PBE0@PBE predicts that rhombohedral ordered Mg0.5Cd0.5S (R-3m) ((0001) in-plane biaxial strain of +1.5%) has a calculated smallest direct gap of 3.105 eV.
MACE-MPA-0 (machine-learned potential) gives ZrMoCoSi2 (I-4m2) (+0.5% biaxial strain in the (001) plane) an energy relative to the unstrained cell of 0.439 meV/atom and a mean in-plane stress, positive in tension of 0.915 GPa.
DFT (LDA) predicts that NiO (Fm-3m) (+1.5% biaxial strain in the (001) plane) (remark: not the ground state) has a net moment of 0.00 μB/atom.
PBE+D3(BJ) predicts that monoclinic Mo4S3Se2Te3 (Pm) ((001) in-plane biaxial strain of +1%) has a hole mass (harmonic mean over directions) of 1.158 m_e, an energy relative to the unstrained cell of 2.283 meV/atom and a mean in-plane stress, positive in tension of 1.933 GPa.
DFT (PBE) gives CuAu-ordered In0.5Ga0.5P a calculated smallest direct gap of 0.757 eV. Measurements on In0.5Ga0.5P (alloy, F-43m) find a band gap of 1.9 eV (295 K).
GFN1-xTB (tight binding) predicts that hexagonal bismuth monoselenide (P63/mmc) has a volume of 24.4 Å³/atom. Experimentally, BiSe (Fm-3m) has a volume of 26.87 Å³/atom (diffraction).
PW91 gives orthorhombic ordered Ta0.4Nb0.6N (Immm) (remark: doubtful) a density of states within about 0.2 eV of the Fermi level of 0.329 states/eV per atom.
SCAN predicts that monoclinic Fe2Mn (C2/m) ((001) in-plane biaxial strain of +1.5%) has a density of states within about 0.4 eV of the Fermi level of 0.813 states/eV per atom and a largest spin moment on one atom of 2.358 μB.
HSE06@PBE predicts that BaSrZr2O6 (P4/mmm) (at 3 GPa) has a calculated band gap of 5.20 eV.
DFT (PBEsol) predicts that LaCoO3 (Imma) (-4.5% biaxial strain in the (010) plane) has a volume of 10.6 Å³/atom. In experiments on unstrained LaCoO3 (Pm-3m), the volume is 11.15 Å³/atom (diffraction).
PBE+SOC gives B1 niobium(IV) carbide a volume of 11.3 Å³/atom. In the lab, it shows a volume of 11.16 Å³/atom (diffraction).
DFT (PBE) gives Al3Ni2 (R-3m) a lattice constant a of 2.774 Å, a lattice constant c of 30.95 Å, a density of 4.789 g/cm³, a mean distance to the nearest neighbour of 2.500 Å, a shortest distance from Al to its first shell of neighbours of 2.432 Å and a longest distance from Al to its first shell of neighbours of 2.840 Å. Measurements on Al3Ni2 (P-3m1) find a density of 4.787 g/cm³ (X-ray).
DFT (r2SCAN) gives Li7HfO6 (R3) (remark: doubtful: it includes the strain energy of another functional's geometry) an energy of formation of -2.33 eV/atom.
DFT (PBEsol) gives CoB (Pnma) (-0.75% biaxial strain in the (001) plane) an energy relative to the unstrained cell of 1.436 meV/atom and a mean in-plane stress, positive in tension of -4.163 GPa.
MACE-MPA-0 (machine-learned potential) predicts that tetragonal BaO6PbTi2 (I4mm) (remark: doubtful: it relaxed to a cell whose proportions differ from the given one's by over 8%) has a volume of 13.8 Å³/atom.
DFT (LDA) gives WMoS3Te (P3m1) a volume of 18.5 Å³/atom.